Calculations on AgCoTi<sub>2</sub>F<sub>11</sub> (C2/m, #12) with r2SCAN meta-GGA yield a max. atomic spin moment m<sub>s</sub> of 2.790 μ_B.
Calculations on Ag2CdPb (Pmm2) with DFT (PBE) yield a density of electronic states g(E) within roughly 0.2 eV on either side of the Fermi level of 0.312 states/eV per atom, an average Fermi velocity of 8.813 10⁵ m/s, an arithmetic mean of the Voigt and Reuss shear moduli of 7.77 GPa, a Young's modulus (Voigt–Reuss–Hill average) of 22.24 GPa, a ν<sub>H</sub> of 0.431 and a polycrystalline longitudinal sound velocity of 2.537 km s⁻¹.
Calculations on MoCo<sub>2</sub>Ni (Pmm2, #25) with DFT (PBE) yield a theoretical energy gap of 0.0 eV.
Calculations on Al<sub>4</sub>Hf<sub>2</sub>C<sub>5</sub> (R-3m, #166) with PET-OMat-S (machine-learned potential) yield a cell volume per atom of 12 Å³/atom.
With LDA+U, we obtain for MnFeF<sub>4</sub> (Cmmm, #65) a max. atomic spin moment m<sub>s</sub> of 4.529 μ_B.
Calculations on PbSi<sub>4</sub>C<sub>4</sub>Sn (P3m1, #156) (+0.8% biaxial strain in the (0001) plane) with DFT-LDA yield a density of electronic states g(E) within roughly 0.2 eV on either side of the Fermi level of 0.177 states/eV per atom, an E(ε) − E(0) of 2.168 meV atom⁻¹ and a ⟨σ<sub>∥</sub>⟩ (tension positive) of 2.936 GPa.
With DFT (PBE), we obtain for Ga<sub>5</sub>Al<sub>3</sub>As<sub>2</sub>Sb<sub>6</sub> (Pm, #6) (remark: doubtful: it includes the strain energy of another functional's geometry) a formation enthalpy of -0.2 eV per atom.
Calculations on GaAlN<sub>2</sub> (Pm, #6) (-2.4% biaxial strain in the (010) plane) with HSE06@PBE yield a theoretical minimum vertical band gap of 4.469 eV.
In the lab, SiO2 (amorphous) shows an electron mass of 0.5 m_e (film, tunnelling effective mass, thermally grown thin oxide, Fowler-Nordheim tunnelling). With revPBE+D3(BJ), we obtain for SiO2 (C2) a conduction-band effective mass of 1.78 m₀.
As measured, Fe0.3333Co0.3333Ni0.3333 (alloy, Fm-3m) has a saturation moment per atom of 1.7 μB (5 K, SQUID magnetometry). Calculations on FeCoNi (I4mm, #107) with DFT (PBEsol) yield a total magnetic moment per atom of 1.6 μ_B/atom.
With DFT (PBEsol), we obtain for Ga<sub>4</sub>P<sub>3</sub>As (R3m, #160) a harmonic mean of the directional hole effective masses of 0.180 m₀.
With DFT-LDA, we obtain for PbCdSeTe (R3m, #160) a formation enthalpy of -0.4 eV per atom.
With optB88-vdW, we obtain for Ta<sub>3</sub>Nb<sub>2</sub>N<sub>5</sub> (Amm2, #38) a density of electronic states g(E) within roughly 0.2 eV on either side of the Fermi level of 0.062 states/eV per atom.
With DFT (PBEsol), we obtain for LaMn4Al8 (I4/mmm) (-2.25% biaxial strain in the (001) plane, other dimensions held) a nearest-neighbor distance averaged over all atoms of 2.589 Å, a min. La–1NN distance of 2.951 Å and a d<sub>max</sub> from La to its first coordination shell of 3.314 Å.
Calculations on TaWCo<sub>6</sub> (P4/mmm, #123) (-0.8% biaxial strain in the (001) plane) with DFT (PBEsol) yield a cell volume per atom of 11 Å³/atom.
With DFT (PBEsol), we obtain for MgTeO4 (Cmcm) a wavenumber of the lowest-lying optical phonon at the Brillouin zone centre (negative if imaginary) of 87.99 1/cm, an orientationally averaged electronic relative permittivity ε<sub>r</sub>,∞ of 3.611 and a direction-averaged n(0) of 1.900.